First-principles data

β-nickel monoaluminide, applied [110]–[001] shear of +3% by HSE06 -> density of states N(E) averaged over approximately E_F ± 0.2 eV 0.299 states/eV per atom, average Fermi velocity 9.648 10⁵ m/s, elastic strain energy 4.046 meV per atom, shear stress 3.675 GPa
Cs2TlInCl4 (space group P2/m, No. 10), constrained to the Cs2TlInBr4 lattice by HSE06 -> calculated VBM–CBM gap 4.05 eV
PbMg3SeTe3 (space group Pmm2) by HSE06 -> calculated VBM–CBM gap 1.89 eV
spinel zinc gallate, under 6 GPa by MN15-L -> calculated VBM–CBM gap 3.40 eV
GaAl5SbAs5 (space group P3m1, No. 156), biaxially strained by -3% in the (0001) plane by GFN1-xTB (tight binding) -> elastic strain energy 18.41 meV per atom, half-trace of the in-plane stress tensor (compression negative) -4.554 GPa
h-TiAl2, biaxially strained by -1% in the (100) plane by r2SCAN -> longest Al–neighbour distance in the first coordination sphere 2.855 angstrom, perpendicular strain ε_⊥ along the (100) normal 0.631 %
MgNi2Al (space group P4/mmm, No. 123), constrained to the MgPt2Al lattice by r2SCAN -> ⟨d_NN⟩ 2.620 angstrom, average distance from the Ni site to its 13 nearest neighbors 2.796 angstrom
BaPtInSn2 (space group Imm2, No. 44), +1.6% biaxial strain in (001), no Poisson relaxation by PET-OMAD-S (machine-learned potential) (remark: without LO-TO splitting) -> top zone-centre optical mode 165 cm⁻¹
KTlO2 (space group P63/mmc, No. 194) by r2SCAN -> lowest optical-branch frequency at the BZ center (negative for an imaginary mode) 40.16 cm⁻¹, ⟨ε_∞⟩ 4.527, long-wavelength index of refraction (isotropic average) 2.128
Ag2CuSiTe4 (space group I-42m, No. 121) by PBEsol -> calculated VBM–CBM gap 0.00 eV
La2MnCoSi6 (space group Amm2, No. 38), biaxially strained by -2.25% in the (001) plane by PBEsol -> density of states N(E) averaged over approximately E_F ± 0.2 eV 0.428 states/eV per atom, elastic strain energy 12.00 meV per atom, half-trace of the in-plane stress tensor (compression negative) -5.257 GPa
NbAuAl2 (space group P4/mmm), +1% biaxial strain in the (100) plane by HSE06 -> cell volume per atom 16.2 Å^3/atom
orthorhombic cesium lead bromide, ε_[100] = +1.2%, uniaxial by r2SCANh+SOC -> calculated E_g (direct) 3.404 eV
antiperovskite Sc3InN (space group Pm-3m), -1.2% uniaxial strain along [110] by PBEsol -> cell volume per atom 17.1 Å^3/atom; vs experiment: unstrained Sc3InN (Pm-3m): volume 17.60 Å³/atom (diffraction)
ZrAl3-type Pd3In, biaxially strained by -1% in the (100) plane by r2SCAN -> cell volume per atom 15.8 Å^3/atom
magnesium metastannate (space group P21/m, No. 11), biaxially strained by +1.5% in the (001) plane by r2SCAN+D3(BJ) -> lowest optical-branch frequency at the BZ center (negative for an imaginary mode) 91.80 cm⁻¹
trigonal selenium (space group P3121, No. 152), +3% uniaxial deformation along [0001], cell otherwise fixed by HSE06+D3(BJ) -> calculated VBM–CBM gap 1.25 eV; vs experiment: unstrained Se (hexagonal selenium, P3121): band gap 1.8 eV (quoted experimental value)
RbTlAu2I4 (space group I222, No. 23) by r2SCAN0 -> calculated VBM–CBM gap 4.54 eV
zirconium molybdate (space group Pmn21, No. 31), +2% uniaxial deformation along [001], cell otherwise fixed by HSE06 -> calculated E_g (direct) 4.819 eV
LiRbNa2S2 (space group P4mm, No. 99) by HSE06 -> calculated VBM–CBM gap 3.00 eV
Mg2HfO4 (space group C2/m, No. 12), biaxially strained by -2.25% in the (100) plane by HSE06+BSE -> binding energy of the first direct exciton 0.585 eV, optical gap (lowest bright exciton) 5.089 eV, RI at 589 nm (incl. excitons) 1.893
CoV (space group Pm-3m, No. 221) by vdW-DF2 -> magnetization M 0.95 Bohr magnetons per atom
CaMgAu2Sn (space group I-4m2) by optB86b-vdW -> cell volume per atom 22.9 Å^3/atom
ordered Cd0.5Hg0.5Se (space group I-42d, No. 122) by MACE-MPA-0+D3(BJ) (machine-learned potential) -> cell volume per atom 29.3 Å^3/atom